Within PET-OMat-S (machine-learned potential), monoclinic IrNi3Ge2Si2 (space group Pm, monoclinic) (+1% biaxial strain in the (001) plane) is found to have a mean atomic volume of 13.7 A^3/atom. Within PET-OMAD-S (machine-learned potential), SrAg5 (space group P6/mmm) is found to have a mean atomic volume of 20.8 A^3/atom. As measured, it has a volume of 21.29 Å³/atom (diffraction). orthorhombic Zr4SiGe3 (space group Pmm2, orthorhombic) was studied in PET-OMat-S (machine-learned potential), where its ΔEf equals -0.57 eV/atom. Within r2SCAN, cubic NbP (niobium phosphide) (space group Fm-3m, cubic) is found to have a density of states within about 0.2 eV of the Fermi energy of 0.721 states/eV per atom. Au10CdSn (space group C2) was studied in PBEsol, where its calculated energy band gap equals 0.00 eV. Within GLLB-SC, monoclinic CdZn3Te4 (space group Cm, monoclinic) (-0.75% biaxial strain in the (001) plane) is found to have a directional harmonic mean hole mass ⟨1/mh*⟩⁻¹ of 0.216 m_0. Within GW (G0W0@PBE), Na2AuP (space group Cmcm) (+1% uniaxial strain along [001], other dimensions held) is found to have a calculated energy band gap of 0.57 eV. tetragonal PdNi2 (space group I4/mmm, tetragonal) (spins alternating (110) planes) was studied in WC (remark: doubtful), where its density of states within about 0.4 eV of the Fermi energy equals 2.001 states/eV per atom. Within MS2, hexagonal SnO2 (stannic oxide) (space group P6222, hexagonal) is found to have a mean atomic volume of 22.7 A^3/atom. In the lab, SnO2 (P42/mnm) shows a volume of 11.92 Å³/atom (diffraction). Within PBE, 21R-silicon carbide (+1.6% biaxial strain in the (0001) plane) is found to have a unit-cell edge length a of 3.145 Å, a c-axis length of 52.98 Å, a ρ_calc of 3.082 g/cm^3, a ⟨dNN⟩ of 1.902 Å, a shortest bond length from Si to its first coordination sphere of 1.900 Å and a maximum first-shell Si–neighbour separation r_max of 1.920 Å. When unstrained SiC (21R, R3m) is measured, a = 3.073, c = 52.78 Å. When unstrained SiC (α (hexagonal), P63mc) is measured, the density is 3.21 g/cm³. Within SevenNet-0 (machine-learned potential), trigonal WSiC2 (space group P3m1, trigonal) (remark: without LO-TO splitting) is found to have a highest phonon wavenumber at q = 0 (without LO–TO splitting) of 814 cm-1. Within WC, an ultrathin sheet of PbSe (lead(II) selenide) (on the lattice of SnSe) is found to have an electron affinity χ of 3.06 eV.